First-principles data

Formula; Symmetry; System; Method; Theoretical band gap Eg [eV]; experiment
cubic lead sulfide; Fm3̄m; lattice fixed to that of PbSe; GW (G0W0@PBE); 0.96; unstrained PbS (Fm-3m): band gap = 0.4 eV (bulk)
beta-silicon carbide; -; -; GW (G0W0@PBE); 2.21; band gap = 2.4 eV (3C, zincblende, 298 K)
tetragonal ordered Sn₀.₅Si₀.₅C; P4̄m2; -; rSCAN; 1.44; -
AlB2-type vanadium diboride; P6/mmm; under uniaxial strain of +1.5% in the [112̄0] direction, other dimensions fixed; PBE; 0.00; unstrained VB2 (P6/mmm): band gap = 0 eV (a metal, no gap)
cubic ordered Zr₀.₇₅Hf₀.₂₅; Pm3̄m; -; r2SCAN; 0.00; -
NbRuNiSi2; I-4m2; on the lattice of ZrRuNiSi2; WC; 0.00; -
zinc-blende GaP; F-43m; +0.75% biaxial strain in the (001) plane; GW (G0W0@PBEsol); 1.92; unstrained GaP (zinc-blende, F-43m): band gap = 2.3 eV (indirect)
Zr3WN4; Pm-3m; -; PBEsol; 0.00; -
cubic boron nitride; -; -; GW (G0W0@PBEsol); 5.98; band gap = 6.4 eV (zincblende, 300 K, indirect)
antifluorite Na2Se; Fm-3m; +1% biaxial strain in the (110) plane; GW (G0W0@PBE); 3.55; -
hexagonal ruthenium aluminide; P6₃/mmc; -; rev-vdW-DF2; 0.00; RuAl (Pm-3m): band gap = 0 eV (metallic, no gap)
cubic zinc selenide; -; +2% isotropic strain within the (001) plane; GW (G0W0@PBE); 2.20; unstrained ZnSe (zincblende, F-43m): band gap = 2.82 eV (0 K)